We ran r2SCAN+rVV10 on CSe in P213 and found that its mean atomic volume is 28.4 Å^3/atom. When trigonal BaCuTeO₆ in No. 149 is calculated with MACE-MPA-0 (machine-learned potential), the mean atomic volume is 15.3 Å^3/atom. When TaRe3S4Te4 in Pm is calculated with rev-vdW-DF2, the mean atomic volume is 21.8 Å^3/atom. When cubic FeCo₇ in No. 225 ((001) in-plane biaxial strain of -2%) is calculated with MEAM (force field), the mean atomic volume is 11.0 Å^3/atom. We ran r2SCAN+D3(BJ)-ATM on C2N2O6S2 in C2/c and found that its mean atomic volume is 12.9 Å^3/atom. We ran HSE06+D3 on C2H8ClN in C2/m and found that its mean atomic volume is 9.4 Å^3/atom. Experimentally, C4H5N3O2 (P1) has a volume of 9.69 Å³/atom (105 K, diffraction). We ran r2SCAN+D3(BJ)-ATM on triclinic C₄H₅N₃O₂ in No. 1 and found that its mean atomic volume is 9.4 Å^3/atom. When tetragonal Pb₂ZnWO₆ in No. 87 is calculated with PBEsol, the mean atomic volume is 12.7 Å^3/atom. When orthorhombic Tl₂YBiS₄ in No. 65 (ordering with P2/m symmetry, 62% of pairs unlike) is calculated with PET-OMAD-S (machine-learned potential), the mean atomic volume is 24.5 Å^3/atom. We ran PBEsol on Sc4Ru3Pd in Cmmm and found that its mean atomic volume is 16.1 Å^3/atom. We ran MACE-MPA-0 (machine-learned potential) on LaYAl2O6 in Pmma (Pmma order with 33% unlike pairs) and found that its mean atomic volume is 10.8 Å^3/atom. When monoclinic Pb₅SnS₅Se in No. 6 is calculated with MS-PBEl, the mean atomic volume is 27.2 Å^3/atom. We ran SevenNet-l3i5 (machine-learned potential) on monoclinic Ba₂SnSe₂S₂ in No. 11 and found that its mean atomic volume is 32.7 Å^3/atom. We ran PBEsol on tetragonal MnFeCo₃Ni₃ in No. 99 and found that its mean atomic volume is 10.6 Å^3/atom. When rhombohedral PtSc₂SnO₆ in No. 146 is calculated with MACE-MPA-0 (machine-learned potential), the mean atomic volume is 12.7 Å^3/atom. In the lab, RhSn (P213) shows a volume of 16.92 Å³/atom (diffraction). When rhombohedral RhSn in No. 166 is calculated with PBEsol, the mean atomic volume is 17.4 Å^3/atom. When CoAsS3 in C2/m is calculated with r2SCAN+rVV10, the mean atomic volume is 18.3 Å^3/atom. In the lab, Li2GeF6 (P321) shows a volume of 10.48 Å³/atom (diffraction). We ran PET-MAD-S 1.6 (machine-learned potential) on trigonal Li₂GeF₆ in No. 150 and found that its mean atomic volume is 10.2 Å^3/atom. When monoclinic Ta₂NbVO₁₀ in No. 8 is calculated with PBEsol, the mean atomic volume is 13.2 Å^3/atom. When orthorhombic ScAgAlSn in No. 47 is calculated with r2SCAN, the mean atomic volume is 19.4 Å^3/atom. When cubic Lu₃InC in No. 221 ((110) in-plane biaxial strain of +0.8%) is calculated with r2SCAN, the mean atomic volume is 21.9 Å^3/atom. When Ge2SeTe in Pmn21 (-1.2% biaxial strain in the (010) plane) is calculated with rev-vdW-DF2, the mean atomic volume is 25.7 Å^3/atom. We ran PET-OMat-S (machine-learned potential) on Na2LiPSe4 in I-4 and found that its mean atomic volume is 25.4 Å^3/atom. When NbMoN2 in P-6m2 is calculated with PBEsol, the mean atomic volume is 10.3 Å^3/atom.